| Compound | Space group | System | Functional | Remark | Result | observed |
|---|---|---|---|---|---|---|
| NaLiSrSiO4 | No. 82 | -1% biaxial strain in the (001) plane | B1WC | - | computed minimum direct band gap 6.562 eV | - |
| LiBaSF | No. 129 | - | GGA-PBEsol | without LO-TO splitting | top zone-centre optical mode 438 cm^-1 | - |
| CuBC4N4 | P-43m | +1.2% biaxial strain in the (111) plane | DFT-LDA | - | energy relative to the unstrained structure 0.491 meV/atom; ⟨σ_∥⟩ (tension positive) 0.562 GPa | - |
| IrPdCuGa | No. 216 | -2% biaxial strain in the (001) plane | r²SCAN | - | DOS near E_F (about ±0.2 eV) 0.324 states/eV per atom; mean Fermi speed 6.201 10⁵ m/s; energy relative to the unstrained structure 5.642 meV/atom; ⟨σ_∥⟩ (tension positive) -3.308 GPa | - |
| delafossite CuInO2 | R-3m | -1.5% uniaxial strain along [11-20] | AM05 | - | volume per atom 13.6 Å^3/atom | unstrained CuInO2 (R-3m): volume 13.60 Å³/atom (diffraction) |
| ordered Zr0.5Hf0.5GeO4 | No. 71 | at 5 GPa | HSE | without LO-TO splitting | top zone-centre optical mode 848 cm^-1 | - |
| ordered Ga0.25Al0.75P0.75Sb0.25 | No. 25 | - | r2SCAN+D4 | - | frequency of the lowest Γ-point optical mode (negative values denote imaginary frequencies) 71.84 cm^-1 | - |
| Na2BaS2 | No. 164 | - | r²SCAN | - | volume per atom 27.0 Å^3/atom | - |
| YCo4Ga | No. 216 | - | HSE | - | DOS near E_F (about ±0.2 eV) 0.332 states/eV per atom; spin polarization near the Fermi level 16.02 %; largest local spin magnetic moment μ_spin 2.062 μB | YCo4Ga (alloy, P6/mmm): ordered moment 1 μB (for Co, 293 K, neutron powder diffraction) |
| K4InIBr4 | No. 87 | - | HSE | doubtful: it includes the strain energy of another functional's geometry | excess enthalpy over a mechanical mixture of I4/m K4InBr5 and I4/m K4InI5 2.400 meV/atom | - |
| Li4Cl3Br | Pm-3m | - | MACE-MPA-0+D3(BJ) (machine-learned potential) | - | ΔE_f -1.97 eV/atom | - |
| ordered MgAuAl0.75Ga0.25 | No. 215 | - | r²SCAN | without LO-TO splitting | top zone-centre optical mode 286 cm^-1 | - |